Simulation summary

Q: What does PBEsol give for HfSiO₄ (Cmmm) (under 3 GPa pressure)?
A: The V/N is 10.1 Å³ per atom.
When HfSiO4 (I41/amd) at ambient pressure is measured, the volume is 10.73 Å³/atom (diffraction).